Simulation summary

According to HSE06, SrCaPb in Pnma has a calculated bandgap of 0.65 eV.

According to r2SCAN, Ra2Mg(BO3)2 in R-3m has a calculated bandgap of 5.12 eV.

According to HSE06, Sr2Zr7O16 in R-3 has a calculated bandgap of 5.67 eV.

At the an optimally tuned hybrid with spin-orbit coupling level, In3AlSb4 in P-43m shows a calculated bandgap of 0.62 eV.

According to an optimally tuned hybrid, beta-lithium phosphate in Pmn21 has a calculated bandgap of 10.36 eV. As measured, Li3PO4 (Pnma) has an optical gap of 8.16 eV (single crystal, 293 K, optical absorption edge at K = 100 cm-1).

At the DD-r2SCANH with spin-orbit coupling level, CdAl4O7 in C2/c shows a calculated bandgap of 6.94 eV.

At the G0W0 with spin-orbit coupling level, Cs5Te3 in I4/m shows a calculated bandgap of 2.18 eV.

At the r2SCAN+rVV10 level, Na2MnSnS4 in P2/m shows a calculated bandgap of 0.00 eV. In the lab, NaSn0.5Mn0.5S2 (alloy, trigonal, R-3m) shows a band gap of 0.7 eV.

According to HSE06, La2MgPtO6 in P21/c has a calculated bandgap of 3.97 eV.

At the HSE06 with spin-orbit coupling level, Hg2CdS3 in Cc shows a calculated bandgap of 0.94 eV.

According to r2SCAN, ThNi2P2 in Pnma has a calculated bandgap of 0.00 eV.

At the HSE06 level, ordered BeSnAs1.5P0.5 in C2 shows a calculated bandgap of 1.36 eV.